compound; space group; system; functional; remark; result; experimental value
Sc3B; P-3m1, trigonal; -; r2SCAN; the magnetic order is undecided; net magnetization 0.16 μB/atom; -
HfSn3O5; I4mm, tetragonal; -; r²SCAN+rVV10; -; calculated smallest direct gap 2.55 eV; -
TlAgS2; I-4m2; (111) surface; r2SCAN; -; surface energy 0.23 J m-2; -
NbMnSi; Pnma; -; r2SCAN; -; "shear modulus G 122 GPa; elastic modulus (E) 301 GPa"; -
SnVF4; Pna21; -; r²SCAN+U+rVV10; the magnetic order is undecided; "largest local moment 2.26 μ_B; magnetization 0.42 T; magnetic energy difference ΔE = E_other − EFM (lowest-energy other order) 0.0 meV per magnetic atom"; -
Ge2SiS6; Ibam, orthorhombic; -; r²SCAN+rVV10; -; "volumetric mass density 2.67 g/cm³; formation energy with respect to competing phases 33 meV per atom; cohesive energy of the solid 3.97 eV per atom"; -
Sc2VTe5; C2; -; r²SCAN+rVV10; -; "volumetric mass density 5.72 g/cm³; formation energy with respect to competing phases 18 meV per atom; cohesive energy of the solid 4.32 eV per atom"; -
TiTa2FeCoGeC3; P4mm, tetragonal; -; PBEsol; -; volume 11.0 Å3/atom; -
AgP3; I-42d; no spin; r²SCAN+rVV10; -; "volumetric mass density 4.33 g/cm³; cohesive energy of the solid 3.36 eV per atom"; AgP3 (phase not stated): density = 3.881 g/cm³
ScTiMn4; R3m, rhombohedral; -; r2SCAN; -; bulk elastic modulus 56 GPa; -
Be2ZnP2; P-4m2; -; r2SCAN; -; ΔHf -0.31 eV per atom; -
Ba3Sn3Bi4; I-43d, cubic; -; r2SCAN; -; net magnetization 0.00 μB/atom; -
CoNiGaAs; Pmn2_1, orthorhombic; -; r2SCAN; -; calculated electronic band gap 0.00 eV; -
Sc2SnO5; P-1; -; r²SCAN+rVV10; -; volume 11.6 Å3/atom; -
Ta2W3Mo2; R-3m; -; r2SCAN; -; bulk elastic modulus 274 GPa; -
W3CrPt8; Cmmm, orthorhombic; -; r²SCAN+DMFT at 600 K with a fixed double counting, paramagnetic; -; "PM-state E_gap (DMFT) 0.0 eV; DMFT local moment μ_loc (instantaneous) 2.5 μ_B; long-lived local magnetic moment (DMFT) 1.46 μ_B"; -
Ti3RuO8; Immm, orthorhombic; -; r2SCAN; -; bulk elastic modulus 242 GPa; -
TiV6CrRu8; Pm-3m; -; r2SCAN; -; bulk elastic modulus 243 GPa; -
olivine LiNiPO4; -; -; HSE06; -; "largest local moment 1.74 μ_B; magnetization 0.00 T; magnetic energy difference ΔE = E_other − EFM (lowest-energy other order) -7 meV per magnetic atom"; ordered moment = 2.2 μB (olivine, for Ni)
Rh2TeO6; P-31m, trigonal; -; r²SCAN+rVV10; -; net magnetization 0.00 μB/atom; -
TiW2Al; Fm-3m; (211) surface; r2SCAN; perhaps lowered by a distortion; surface energy 1.78 J m-2; -
CaNiN2; P4/mmm; -; r2SCAN; -; net magnetization 0.00 μB/atom; -
YMnZr2N4; R3m; -; r2SCAN; -; volume 12.8 Å3/atom; -
SiAs2Se5; P6_3/mmc, hexagonal; -; r²SCAN+rVV10; -; ΔHf -0.15 eV per atom; -